| Crystal | Symmetry | Theory | Polycrystalline shear modulus G [GPa] | Isotropic Young's modulus [GPa] | Orientation-averaged Poisson's ratio | Elastic constant C11 [GPa] | Elastic constant C12 [GPa] | Elastic constant C13 [GPa] | experiment |
|---|---|---|---|---|---|---|---|---|---|
| rhombohedral Bi2Se3 | R-3m | OFR2 | 18.7 | 46.4 | 0.240 | 81.6 | 23.6 | 16.5 | Bi2Se3 (R-3m): Young's modulus = 110.2 GPa (Se-deficient, Bi-rich, c-axis-oriented film on InP(111), nanoindentation) |
| ilmenite (FeTiO3) | - | r2SCAN | 73.5 | 197 | 0.339 | 343 | 161 | 141 | - |
| cubic SrTiO3 | - | B3LYP | 117 | 289 | 0.237 | 330 | 110 | 110 | shear modulus = 115 GPa, Young's modulus = 285 GPa, Poisson's ratio = 0.23, C11 = 316 GPa (cubic perovskite), C12 = 102.7 GPa (cubic, single crystal, 298 K) |
| β1-Ni3Si | - | revTPSS | 124 | 320 | 0.289 | 365 | 196 | 196 | Young's modulus = 139.3 GPa |
| kagome metal CsTi3Bi5 | - | r2SCAN | 15.1 | 37.8 | 0.254 | 83.4 | 34.0 | 11.0 | - |
| NZP-type RbTi2(PO4)3 | - | rVV10 | 56.4 | 146 | 0.290 | 161 | 66.2 | 99.2 | - |
| fcc Pb | - | revPBE+D3 | 13.9 | 37.8 | 0.363 | 55.3 | 41.3 | 41.3 | shear modulus = 5.59 GPa (293 K, typical value), Young's modulus = 16 GPa (fcc, 298 K), Poisson's ratio = 0.43 (approximate), C11 = 49.66 GPa (fcc, single crystal, 296 K, adiabatic), C12 = 39.2 GPa (fcc) |
| ulexite (NaCaB5O6(OH)6·5H2O) | - | r2SCAN0 | 18.9 | 48.9 | 0.291 | 82.2 | 18.4 | 19.9 | - |